Calculated properties

TbPO4 (I41/amd) was studied in PBE+D3 (remark: without LO-TO splitting), where its highest zone-center phonon equals 1024 cm⁻¹. In experiments on TbPO4 (I41/amd), the highest zone-centre phonon is 1049 cm⁻¹ (zircon, single crystal, 298 K, highest Raman-active mode, B1g internal; 11 of 12 expected Raman modes observed, polarized Raman).
Within BEEF-vdW, BiCu3S3 (P212121) (remark: without LO-TO splitting) is found to have a highest zone-center phonon of 317 cm⁻¹. In experiments on BiCu3S3 (P212121), the highest zone-centre phonon is 331 cm⁻¹ (film, Raman).
pyrophanite (manganese titanate) was studied in GGA-PBE (remark: without LO-TO splitting), where its highest zone-center phonon equals 625 cm⁻¹. Experimentally, it has a highest zone-centre phonon of 684 cm⁻¹ (ilmenite, ceramic, 300 K, Raman spectroscopy).
Within rVV10, nickel oxide (Fm-3m) (remark: without LO-TO splitting) is found to have a highest zone-center phonon of 336 cm⁻¹. In the lab, it shows a highest zone-centre phonon of 399 cm⁻¹ (at room temperature, by infrared reflectivity, on a single crystal).
monoclinic potassium hexafluoroyttrate was studied in BEEF-vdW (remark: without LO-TO splitting), where its highest zone-center phonon equals 435 cm⁻¹.
Within vdW-DF-cx, rocksalt lithium bromide (Fm-3m) (remark: without LO-TO splitting) is found to have a highest zone-center phonon of 189 cm⁻¹. In experiments on LiBr (Fm-3m), the highest zone-centre phonon is 171 cm⁻¹ (film, 295 K, far-infrared transmission minimum).
Ti2InC MAX phase was studied in PET-OMat, harmonic, on a structure that the potential relaxed and DFT didn't (remark: without LO-TO splitting), where its highest zone-center phonon equals 627 cm⁻¹.
Within r2SCAN+D3, K3SbS4 (Cmc21) (remark: without LO-TO splitting) is found to have a highest zone-center phonon of 379 cm⁻¹. Experimentally, K3SbS4 (Cmc21) has a highest zone-centre phonon of 390 cm⁻¹ (powder, Raman).
calcium oxide was studied in vdW-DF-cx (remark: without LO-TO splitting), where its highest zone-center phonon equals 281 cm⁻¹. Measurements on it find a highest zone-centre phonon of 295 cm⁻¹ (infrared dielectric response).
Within r2SCAN meta-GGA, tenorite (cupric oxide) (remark: without LO-TO splitting) is found to have a highest zone-center phonon of 616 cm⁻¹. As measured, it has a highest zone-centre phonon of 633.5 cm⁻¹ (monoclinic tenorite, powder, in situ Raman).
Within revTPSS, rock-salt NbC (Fm-3m) (remark: without LO-TO splitting) is found to have a highest zone-center phonon of 547 cm⁻¹. As measured, it has a zone-centre TO phonon of 17 THz (zone-centre optical mode, TO and LO not distinguished).
anatase titanium dioxide was studied in revTPSS (remark: without LO-TO splitting), where its highest zone-center phonon equals 617 cm⁻¹. In experiments on it, the highest zone-centre phonon is 639 cm⁻¹ (anatase, powder, Raman).